Simulation summary

formula & symmetry & case & theory & remark & result & experiment \\
\hline
half-Heusler SnPdZr & - & -1.5% (111) biaxial strain & PBEsol & - & energy relative to the unstrained cell 7.477 meV/atom; mean in-plane stress, positive in tension -3.821 GPa & - \\
Pb2Sn2S2TeSe & Pmm2 & +3% biaxial strain in the (001) plane & PET-MAD-S 1.6 (machine-learned potential) & - & energy relative to the unstrained cell 11.55 meV/atom; mean in-plane stress, positive in tension 1.999 GPa & - \\
monoclinic CrMo3N4 & C2/m & P = 15 GPa & r²SCAN & - & net moment 0.00 μB per atom & - \\
trigonal CrSSe & P3m1 & -3% (0001) biaxial strain & LDA & - & net moment 0.70 μB per atom & - \\
molybdenum diselenide & - & sheet, fixed MoS2 cell & SCAN & - & electron affinity 3.79 eV & - \\
orthorhombic TaW3S6Se2 & Imm2 & - & PBE+D3(BJ) & - & energy of formation -0.90 eV per atom & - \\
monoclinic ordered Sn0.25Si0.75O2 & C2 & -1.5% uniaxial deformation along [010] & rigid-ion Morse (force field) & - & energy relative to the unstrained cell 0.243 meV/atom; uniaxial stress, positive in tension -0.325 GPa & - \\
hexagonal SnFe3 & P63/mmc & ferromagnetic & PBEsol & - & energy of formation 0.02 eV per atom & - \\
trigonal ordered Ga0.5Al0.5N & P3m1 & P3m1 configuration, 25% heteroatomic pairs & r²SCAN & - & calculated band gap 3.42 eV & - \\
monoclinic CoFe3B4 & Pc & - & PBEsol & - & energy of formation -0.43 eV per atom & - \\
CoPtPdZn & Pmm2 & -1% biaxial strain in the (100) plane & SevenNet-l3i5 (machine-learned potential) & - & volume 14.1 Å³ per atom & - \\
hexagonal WHfN2 & P-6m2 & - & LAK & - & density of states within about 0.2 eV of the Fermi level 0.087 states/eV per atom & - \\
tetragonal Ni9Fe2Mn & P4/mmm & -0.5% (001) biaxial strain & PBE & - & density of states within about 0.4 eV of the Fermi level 0.811 states/eV per atom; spin polarisation near the Fermi level -34.05 %; largest spin moment on one atom 3.164 μB & - \\
theta-Ga2Cu & P4/mmm & +1.5% (001) biaxial strain & LDA & without LO-TO splitting & top optical phonon 252 cm⁻¹ & - \\
cubic molybdenum monocarbide & Fm-3m & - & r²SCAN & - & volume 10.4 Å³ per atom & - \\
AlB2-type titanium diboride & P6/mmm & - & PBEsol & - & density 4.589 g/cm³; mean distance to the nearest neighbour 1.949 Å; lattice constant a 3.019 Å; lattice constant c 3.186 Å; mean distance from the Ti site to its 12 nearest neighbours 2.361 Å & density = 4.5 g/cm³ (hexagonal, hP3), a = 3.031, c = 3.238 Å (diffraction) \\